RuCo2NiSi8 (#123), under 6 GPa pressure by SevenNet-l3i5 (machine-learned potential) => V/N 13.0 Å³/atom
β-disodium disulfide, (0001) in-plane biaxial strain of +3%, no out-of-plane cell relaxation by PBE (remark: doubtful) => hole effective mass m_h* harmonically averaged over directions 1.052 m_e
La2WO6 (P212121) by SevenNet-0 (machine-learned potential) => V/N 15.3 Å³/atom [experimental value: La2WO6 (Pmn21): volume = 15.04 Å³/atom (298 K, diffraction)]
LiCu6Cd (#123) by PET-OMat-S (machine-learned potential) (remark: without LO-TO splitting) => ω_max(Γ) 424 cm⁻¹